Simulation summary

1. tetragonal P2Zn3: BEEF-vdW V/N 19.2 Å^3/atom [experiment: volume 18.59 Å³/atom (diffraction)]
2. Ce3Ga3Ge2O10S3 [P-62c]: r2SCANh V/N 15.6 Å^3/atom
3. Cl4Cs2Cu [Pnma]: vdW-DF3-opt2 V/N 31.4 Å^3/atom [experiment: volume 32.86 Å³/atom (diffraction)]
4. ZrSiS [P4/nmm]: revPBE V/N 17.4 Å^3/atom [experiment: volume 16.86 Å³/atom (diffraction)]
5. KF [Fm-3m]: r2SCAN meta-GGA V/N 18.8 Å^3/atom [experiment: volume 19.11 Å³/atom (diffraction)]
6. fluorite-type LaH2 [Fm-3m]: revPBE V/N 15.4 Å^3/atom [experiment: volume 15.00 Å³/atom (diffraction)]
7. Sc5Ga3 [P63/mcm]: AM05 V/N 20.4 Å^3/atom
8. orthorhombic GdMnO3: HSE06+D3 V/N 11.3 Å^3/atom [experiment: volume 11.59 Å³/atom (diffraction)]
9. GeO3Sr [Pm-3m]: rVV10 V/N 11.7 Å^3/atom [experiment: GeO3Sr (C2/c): volume 15.91 Å³/atom (293 K, diffraction)]
10. Ruddlesden-Popper O4Sr2Ti [I4/mmm]: revPBE V/N 14.2 Å^3/atom [experiment: volume 13.58 Å³/atom (diffraction)]
11. K2O3Si [P21/c]: revPBE (remark: it relaxed far from the starting structure) V/N 18.7 Å^3/atom [experiment: volume 16.80 Å³/atom (diffraction)]
12. O2Sb [Pna21]: BEEF-vdW V/N 13.8 Å^3/atom [experiment: volume 12.90 Å³/atom (diffraction)]
13. Tm2CdS4 [Fd-3m]: revPBE+D3 V/N 23.9 Å^3/atom
14. Al20LaV2 [Fd-3m]: DFT (PBEsol) V/N 16.5 Å^3/atom [experiment: volume 16.99 Å³/atom (diffraction)]
15. Fe2GaMn [Fm-3m]: rVV10 V/N 11.7 Å^3/atom
16. CrS [C2/c]: HSE06 hybrid DFT V/N 17.4 Å^3/atom [experiment: CrS (P63/mmc): volume 14.81 Å³/atom (diffraction)]